| Formula | Symmetry | Theory | Bulk modulus [GPa] | lab value |
|---|---|---|---|---|
| cubic GdRuGa₃ | Pm-3m | r2SCAN | 119 | - |
| tetragonal Hf₂CuSb₃ | P-4m2 | r2SCAN | 102 | - |
| Lu2Ag2CdS5 | C2/m | r2SCAN | 72 | - |
| tetragonal SrRu₂As₂ | I4/mmm | r2SCAN+rVV10 | 86 | - |
| monoclinic sodium triborate | P2₁ | r2SCAN+rVV10 | 93 | - |
| Ruddlesden-Popper SrGd₂Al₂O₇ | - | r2SCAN | 188 | bulk modulus = 174.5 GPa (polycrystal, sound velocity) |
| cubic MgMn₂Ru | F-43m | r2SCAN | 111 | - |
| hexagonal CsNaSn₂F₆ | P6₃mc | r2SCAN | 8 | - |
| Ta2FePtSn2 | R3m | r2SCAN | 180 | - |
| orthorhombic PrCo₅P₃ | Cmcm | PBE | 187 | - |
| LiBe2(BO3)Cl2 | C2 | r2SCAN+rVV10 | 50 | - |
| cubic cobalt monoboride | P2₁3 | r2SCAN | 300 | - |
| hexagonal CaNb₂B₆ | P6/mmm | PBE | 211 | - |
| orthorhombic Sc(CN₂)Br | Pmma | r2SCAN | 35 | - |
| hexagonal Sc₃Zr₃C₂S₄ | P-6m2 | r2SCAN | 141 | - |
| monoclinic SnOsS | P2₁/c | r2SCAN+rVV10 | 138 | - |